According to PBEsol, rhombohedral SnSi5C6 (space group #146) (+0.8% biaxial strain in the (0001) plane) has a cell length a of 5.510 Å, a c of 15.50 Å, a D_calc of 4.049 g cm⁻³, a nearest-neighbor distance averaged over all atoms of 1.915 Å, a shortest Sn–neighbor distance in the first coordination shell of 2.114 Å and a maximum distance from Sn to its first-shell neighbors of 2.128 Å.
According to PBEsol, tetragonal BaPbZr2O6 (space group #123) (-1.5% uniaxial strain along [110]) has a cell length a of 4.150 Å, a c of 8.350 Å, a D_calc of 7.195 g cm⁻³, a nearest-neighbor distance averaged over all atoms of 2.241 Å, a shortest Pb–neighbor distance in the first coordination shell of 2.903 Å and a maximum distance from Pb to its first-shell neighbors of 2.966 Å.
At the LDA level, tetragonal Ga3AsSb2 (space group #119) (+4.5% biaxial strain in the (001) plane) shows a cell length a of 4.376 Å, a c of 16.86 Å, a D_calc of 5.426 g cm⁻³, a nearest-neighbor distance averaged over all atoms of 2.585 Å, a shortest As–neighbor distance in the first coordination shell of 2.535 Å and a maximum distance from As to its first-shell neighbors of 2.535 Å.
At the LDA level, Nb3Mo3Co7 (space group R3m) (-2% uniaxial strain along [0001]) shows a cell length a of 4.736 Å, a c of 24.71 Å, a D_calc of 10.16 g cm⁻³, a nearest-neighbor distance averaged over all atoms of 2.422 Å, a shortest Mo–neighbor distance in the first coordination shell of 2.378 Å and a maximum distance from Mo to its first-shell neighbors of 2.989 Å.
According to PBEsol, rhombohedral CoNi3 (space group #166) (+1.5% biaxial strain in the (0001) plane) has a cell length a of 2.482 Å, a c of 23.87 Å, a D_calc of 9.197 g cm⁻³, a nearest-neighbor distance averaged over all atoms of 2.446 Å, a shortest Ni–neighbor distance in the first coordination shell of 2.440 Å and a maximum distance from Ni to its first-shell neighbors of 2.482 Å.
According to PBEsol, orthorhombic Cu2AuAg (space group #25) (-1% biaxial strain in the (001) plane) has a cell length a of 2.723 Å, a lattice constant b of 4.288 Å, a c of 4.875 Å, a D_calc of 12.60 g cm⁻³, a nearest-neighbor distance averaged over all atoms of 2.667 Å and a shortest Ag–neighbor distance in the first coordination shell of 2.672 Å.
At the PBE level, cubic Ti4Co7Ge6 (space group #229) shows a cell length a of 7.658 Å.
At the PBE level, KLaTi2O6 (space group I-42m) shows a cell length a of 5.532 Å, a c of 7.937 Å, a D_calc of 5.055 g cm⁻³, a nearest-neighbor distance averaged over all atoms of 2.104 Å, a shortest O–neighbor distance in the first coordination shell of 1.979 Å and a maximum distance from O to its first-shell neighbors of 1.984 Å.
According to PBE+U, EuDyCoGe2 (space group C2/m) has a cell length a of 10.83 Å, a lattice constant b of 4.234 Å, a c of 10.79 Å and a conventional unit-cell parameter β of 119.3 °.
At the r2SCAN level, monoclinic AsB3O6 (space group #5) (+1% uniaxial strain along [001]) shows a cell length a of 6.976 Å, a lattice constant b of 5.076 Å, a c of 6.343 Å, a D_calc of 3.122 g cm⁻³, a nearest-neighbor distance averaged over all atoms of 1.410 Å and a shortest As–neighbor distance in the first coordination shell of 1.769 Å.
At the PBEsol level, rhombohedral LaLuO3 (space group #167) shows a cell length a of 5.902 Å, a c of 14.17 Å, a D_calc of 8.432 g cm⁻³ and a nearest-neighbor distance averaged over all atoms of 2.198 Å.
According to PBE, tetragonal VFeNiSi (space group #119) (at 16 GPa) has a cell length a of 3.999 Å, a c of 5.383 Å, a D_calc of 7.468 g cm⁻³, a nearest-neighbor distance averaged over all atoms of 2.410 Å, a shortest V–neighbor distance in the first coordination shell of 2.410 Å and a maximum distance from V to its first-shell neighbors of 2.828 Å.
According to PBEsol, trigonal Ti2TaCu3 (space group #156) (at 10 GPa) has a cell length a of 2.672 Å, a c of 13.14 Å, a D_calc of 9.550 g cm⁻³, a nearest-neighbor distance averaged over all atoms of 2.602 Å, a shortest Ti–neighbor distance in the first coordination shell of 2.633 Å and a maximum distance from Ti to its first-shell neighbors of 2.931 Å.
At the PBEsol level, rhombohedral BiAlO3 (space group #161) (-2% biaxial strain in the (0001) plane) shows a cell length a of 5.267 Å, a c of 13.43 Å, a D_calc of 8.771 g cm⁻³, a nearest-neighbor distance averaged over all atoms of 1.959 Å, a shortest Al–neighbor distance in the first coordination shell of 1.865 Å and a maximum distance from Al to its first-shell neighbors of 1.945 Å. Measurements on unstrained BiAlO3 (R3c) find a = 5.375, c = 13.391 Å (powder). Measurements on unstrained BiAlO3 (perovskite, R3c) find a density of 8.201 g/cm³ (from unit-cell volume).
At the PBE level, tetragonal V8CN (space group #123) shows a cell length a of 3.953 Å, a c of 7.884 Å, a D_calc of 5.844 g cm⁻³, a nearest-neighbor distance averaged over all atoms of 2.132 Å, a shortest C–neighbor distance in the first coordination shell of 1.976 Å and a maximum distance from C to its first-shell neighbors of 1.988 Å.
According to PBEsol, rhombohedral Ag3Cu2PdSn2 (space group #160) has a cell length a of 4.525 Å, a c of 22.28 Å, a D_calc of 10.02 g cm⁻³ and a nearest-neighbor distance averaged over all atoms of 2.749 Å.